K2AuBi (P-3m1, no. 164) by HSE06 → calculated bandgap 0.0 eV
KBrO3 (R3m, no. 160) by r2SCAN → ρ 3.28 g/cc, energy relative to competing phases 145 meV/atom, E_coh 2.81 eV/atom; vs experimental value: density = 3270 kg/m³ (291 K)
Th3Sn2N (P4/mbm) by r2SCAN → E_f -0.9 eV/atom
Ag3CoF6 (C2/m, no. 12) by r2SCAN+U → atomic volume 15 Å3/atom
Mg2ScCr3S8 (R-3m, no. 166) by r2SCAN → magnetic moment 0.0 μ_B/atom
OsV2O6 (P2_1, no. 4) by r2SCAN → largest site-resolved magnetic moment 0.87 Bohr magnetons, saturation magnetisation μ_0M_s 0.00 T, magnitude of the spin polarisation P at the Fermi energy 0.0 %, min(E_non-FM) − EFM -15.4 meV per magnetic atom
TlReCl6 (C2/c, no. 15) by a test of r2SCAN+rVV10's magnetic order (no splitting calculated) → mean AM spin splitting at the HSE06 level 0.000 eV
AgRhF6 (P-1, no. 2) by r2SCAN+rVV10 → magnetic moment 0.2 μ_B/atom
TlBr (Cmcm) by r2SCAN+rVV10 → atomic volume 33 Å3/atom; vs experimental value: TlBr (Pm-3m): volume = 31.52 Å³/atom (diffraction)
CrMoO4 (P-421m) by r2SCAN → atomic volume 11 Å3/atom
CsCd4As3 (P4/mmm, no. 123) by HSE06 → calculated bandgap 0.8 eV
LiZrIrSn (F-43m, no. 216), start: r²SCAN by G₀W₀@r2SCAN → minimum direct G0W0 band gap (r2SCAN starting point) 2.46 eV, energy difference between the lowest direct and fundamental quasiparticle gaps (G₀W₀, r²SCAN starting point) 0.48 eV
Rb3TlH6 (P21/c) by r2SCAN → atomic volume 20 Å3/atom
beta-Mn2V2O7 (C2/m) by r2SCAN+U+rVV10 → magnetic moment 0.9 μ_B/atom
Rb2AgVS4 (Fddd) by PBE → magnetic moment 0.0 μ_B/atom
SrTm4C2O3 (R-3m, no. 166) by r2SCAN → E_f -2.2 eV/atom
K2TcOCl4 (P4/mmm, no. 123) by r2SCAN+rVV10 → largest site-resolved magnetic moment 1.33 Bohr magnetons, saturation magnetisation μ_0M_s 0.00 T, min(E_non-FM) − EFM -277 meV per magnetic atom
LiVO2 (Cmcm) by PET-OMat, harmonic (on a structure that the potential relaxed and DFT didn't) → lowest zone-center optical phonon frequency (MLIP, imaginary shown as negative) -46 1/cm, ML-potential frequency of the top Gamma-point phonon excluding the LO shift 633 1/cm, minimum phonon frequency over cell-doubling q-points with a machine-learned interatomic potential (negative values denote imaginary frequencies) -33 1/cm, imaginary soft-mode frequency from an ML potential (most negative value, 0 if none) -46 1/cm, highest phonon wavenumber calculated with a machine-learning force field 638 1/cm
CaEuBeO3 (C2/m) by r2SCAN+U, with Eu²⁺ and U = 5 eV → position of the lowest unoccupied 4f level (r2SCAN+U) 12.1 eV, highest filled 4f level in r2SCAN+U 1.3 eV
hexagonal K3Bi (P63/mmc) by PBE → calculated bandgap 0.0 eV
CoVO3 (P-1, no. 2) by r2SCAN → calculated lowest direct bandgap 0.65 eV
FeMoO4 (I-4m2, no. 119) by r2SCAN+U → largest site-resolved magnetic moment 3.33 Bohr magnetons, saturation magnetisation μ_0M_s 0.00 T, min(E_non-FM) − EFM -5 meV per magnetic atom
NaCl-type GdSb by r2SCAN → ρ 7.53 g/cc, energy relative to competing phases -230 meV/atom, E_coh 4.63 eV/atom, total DOS at the Fermi energy 0.11 per eV per atom
CrTiF5 (C2/c, no. 15) by r2SCAN+rVV10 → E_f -3.2 eV/atom
CeGa2 (Fd-3m, no. 227) by PBE → magnetic moment 0.3 μ_B/atom; vs experimental value: CeGa2 (P6/mmm): saturation moment per atom = 0.4667 μB
CaAs (P-62m, no. 189) by HSEsol → E_f -1.2 eV/atom
TaMnB (Cmcm, no. 63) by r2SCAN → magnetic moment 0.0 μ_B/atom
Lu2Sc2Hf3O12 (P-1) by PBE → E_f -3.5 eV/atom
Ca3YGeSi5 (Amm2, no. 38) by r2SCAN → ρ 3.29 g/cc, energy relative to competing phases 28 meV/atom, E_coh 4.33 eV/atom, total DOS at the Fermi energy 0.34 per eV per atom
LiScCo4 (F-43m, no. 216) by r2SCAN → E_f -0.1 eV/atom
HeAlF3 (P-62m, no. 189) by r2SCAN+rVV10 → magnetic moment 0.0 μ_B/atom
UIrO6 (R-3, no. 148) by r2SCAN → ρ 7.58 g/cc, E_coh 5.56 eV/atom, total DOS at the Fermi energy 0.15 per eV per atom